## Ba2Sr2P2O in I4/mmm, (100) surface, 9.6 Å film
sX-LDA results
theoretical smallest direct gap: 0.837 eV

## Ca$_2$PF in No. 59
optB88-vdW results
theoretical smallest direct gap: 1.164 eV

## ThOHCl in No. 166, 2D slab, 1L
DFT-LDA results
theoretical smallest direct gap: 3.888 eV

## GeP in No. 160
HSE06+D3(BJ) results
remark: doubtful
theoretical smallest direct gap: 1.715 eV
expt.: GeP (C2/m): band gap 0.9 eV

## rhombohedral BaCeO$_3$ in No. 167
hybrid DFT (HSE06) results
theoretical smallest direct gap: 4.133 eV
expt.: BaCeO3 (perovskite, Pnma): band gap 3.2 eV

## A-type Y$_2$O$_3$, (10-11)-oriented surface, thickness t = 16.6 Å
hybrid DFT (HSE06) results
theoretical smallest direct gap: 1.434 eV
expt.: bulk Y2O3 (cubic, Ia-3): band gap 5.6 eV

## Lu$_2$TiO$_5$ in No. 63, (001)-oriented surface, thickness t = 15.4 Å
HSE03 results
theoretical smallest direct gap: 4.289 eV

## Mg$_5$S$_4$Se in No. 139
HISS results
theoretical smallest direct gap: 4.239 eV

## Ge$_4$S$_2$SeTe in No. 160, (11-20)-oriented surface, thickness t = 5.9 Å
DFT (r2SCAN) results
theoretical smallest direct gap: 1.211 eV

## Cs$_2$CaCdI$_6$, thin (10-10)-oriented layer, thickness ≈ 7 Å, Cl substituted for the outermost I
rev-vdW-DF2 results
theoretical smallest direct gap: 2.865 eV

## BaPdS$_2$, thin (110)-oriented layer, thickness ≈ 11 Å, Sr substituted for the outermost Ba
DFT (PBEsol) results
theoretical smallest direct gap: 0.541 eV

## WMo$_2$S$_4$Te$_2$ in No. 8, 2D slab, 1L
HISS+SOC results
theoretical smallest direct gap: 1.838 eV
hole mass (harmonic mean over directions): 0.406 m_e

## BaS$_3$ in No. 41, (100)-oriented surface, thickness t = 10.3 Å
DFT (PBEsol) results
theoretical smallest direct gap: 1.036 eV
expt.: BaS3 (P-421m): optical gap 2.6 eV (give or take 0.1, at room temperature, from a Tauc plot of transmittance, on a polycrystalline film)

## MgCd$_3$STe$_3$ in No. 156, (11-20)-oriented surface, thickness t = 4.5 Å
hybrid DFT (HSE06) results
theoretical smallest direct gap: 3.256 eV

## MgZnS$_2$ in No. 122, (110)-oriented surface, thickness t = 5.9 Å
HISS results
theoretical smallest direct gap: 4.427 eV

## CdHg$_2$Zn$_2$Se$_5$ in No. 44, (010)-oriented surface, thickness t = 8.3 Å
SCAN+rVV10 results
theoretical smallest direct gap: 1.066 eV

## BaCaPb in P4/nmm, (100) surface, 10.5 Å film
hybrid DFT (HSE06) results
theoretical smallest direct gap: 0.436 eV

## MgZrN2, (001) film, about 11 Å thick ({11-20} on the underlying hexagonal axes), with Cd for the outermost Mg
HSEsol results
theoretical smallest direct gap: 2.414 eV

## LaAs$_2$ in No. 14
hybrid DFT (HSE06) results
theoretical smallest direct gap: 1.241 eV

## GaSF in No. 156, 2D slab, 2-layer stack
HISS results
theoretical smallest direct gap: 1.708 eV

## Pb$_4$S$_2$SeTe in No. 166, (10-10)-oriented surface, thickness t = 3.7 Å
HSE12 results
theoretical smallest direct gap: 1.258 eV

## CsO4Br in I41/amd, (001) surface, 14.8 Å film
HSE12s results
theoretical smallest direct gap: 6.320 eV

## FrKI$_2$ in No. 166, (11-20)-oriented surface, thickness t = 13.0 Å
HISS results
theoretical smallest direct gap: 4.522 eV

## antifluorite Mg$_2$C, (111)-oriented surface, thickness t = 15.7 Å
hybrid DFT (HSE06) results
theoretical smallest direct gap: 1.454 eV